First-principles data

According to r²SCAN+D3(BJ), trigonal ordered WS₀.₅Se₁.₅ (P3m1, #156) has a volume of 19.9 Å³/atom. According to HSE06 hybrid DFT, tetragonal indium sulfide InS (I4/mmm, #139) (P = 1.5 GPa) has a volume of 21.8 Å³/atom. In the lab, InS (Pnnm) at ambient pressure shows a volume of 23.29 Å³/atom (diffraction). According to DFT (PBEsol), Ti2CoPd2Si4 (P-3m1) has a volume of 15.3 Å³/atom. According to EAM (force field), tetragonal Co-Au-Ni-Cu compound CoAu₄Ni₂Cu (P4mm, #99) has a volume of 14.1 Å³/atom. At the r2SCAN meta-GGA level, rhombohedral CuSiO₃ (R3c, #161) shows a volume of 8.4 Å³/atom. In the lab, CuSiO3 (R-3) shows a volume of 15.50 Å³/atom (diffraction). At the rVV10 level, triclinic C₆H₁₀INO₂ (P-1, #2) (P = 4 GPa) shows a volume of 8.4 Å³/atom. In the lab, C6H10INO2 (P-1) at ambient pressure shows a volume of 10.57 Å³/atom (293 K, diffraction). According to rev-vdW-DF2, rhombohedral tin bromide SnBr₃ (R-3, #148) has a volume of 39.3 Å³/atom. At the SevenNet-0+D3(BJ) (machine-learned potential) level, triclinic C₁₀H₈BrNO₂S (P-1, #2) (remark: doubtful: it relaxed to a cell whose proportions differ from the given one's by over 8%) shows a volume of 11.7 Å³/atom. According to DFT (PBEsol), tetragonal Pt-Pd-Cu compound PtPd₂Cu₉ (I4/mmm, #139) (I4/mmm chemical order, 56% hetero-pairs) has a volume of 12.3 Å³/atom. According to MACE-MPA-0 (machine-learned potential), rock-salt TaC (Fm-3m) (-1.6% biaxial strain in the (001) plane) has a volume of 10.9 Å³/atom. Experiment gives unstrained TaC (Fm-3m) a volume of 11.04 Å³/atom (diffraction). At the DFT (PBEsol) level, tetragonal Zn₄Se₂STe (I-42m, #121) shows a volume of 22.9 Å³/atom. At the PET-OMat-S (machine-learned potential) level, Sc4Zr2Al2SiC (I4/mmm) (-2.4% uniaxial strain along [100]) shows a volume of 20.8 Å³/atom. According to r²SCAN+D3(BJ), trigonal tin titanium platinum selenide SnTiPtSe₆ (P-31m, #162) has a volume of 23.5 Å³/atom. According to SCAN+rVV10, tetragonal Mg-Hf-Al compound Mg₂HfAl (P4/mmm, #123) has a volume of 19.2 Å³/atom. According to DFT (PBEsol), orthorhombic Ti-Cd-Au compound Ti₄CdAu (Pmmn, #59) has a volume of 17.0 Å³/atom. At the optB88-vdW level, orthorhombic mercury bromide HgBr₂ (Cmc2₁, #36) (P = 4.5 GPa) shows a volume of 25.6 Å³/atom. Measurements on HgBr2 (Cmc21) at ambient pressure find a volume of 32.73 Å³/atom (diffraction).